DFT (PBEsol) predicts that PtGe [P-3m1] has a N(E) within ~0.2 eV of E_F of 0.332 states/eV per atom.
DFT-LDA predicts that VTa2N3 [P-6] (remark: doubtful) has a N(E) within ~0.2 eV of E_F of 0.183 states/eV per atom.
MACE-MPA-0 (machine-learned potential) gives GePbCSn [P3m1] (remark: doubtful: it includes the strain energy of another functional's geometry) an E_f of 0.70 eV/atom.
GFN1-xTB (tight binding) predicts that Al6GaP7 [R3m] (uniaxial strain ∥ [1-100]: +2%) has a strain-induced change in total energy of 2.648 meV atom⁻¹ and a uniaxial stress σ (positive in tension) of 1.979 GPa.
EAM (force field) gives Ni8PdPtFe2 [Pm] (uniaxial strain ∥ [001]: -3%) a strain-induced change in total energy of 3.778 meV atom⁻¹ and a uniaxial stress σ (positive in tension) of -3.179 GPa.
Experimentally, unstrained TiO2 (anatase, I41/amd) has a hole mass of 0.8 m_e (298 K). DFT (PBEsol) predicts that TiO2(B) [C2/m] (-1.5% uniaxial strain along [010]) (remark: doubtful) has a m_h* (harmonic average over directions) of 3.889 m0.
As measured, AlLaO3 (perovskite, R-3c) has a band gap of 5.6 eV. SCAN gives cubic AlLaO3 [Pm-3m] a computed lowest direct band-gap energy E_dir of 4.148 eV.
As measured, Si3N4 (beta, P63/m) at ambient pressure has a highest zone-centre phonon of 1045 cm⁻¹ (ceramic, 300 K, micro-Raman). SevenNet-l3i5 (machine-learned potential) gives β-Si3N4 (under an applied pressure of 5 GPa) (remark: without LO-TO splitting) a highest Γ-point phonon frequency of 1042 1/cm.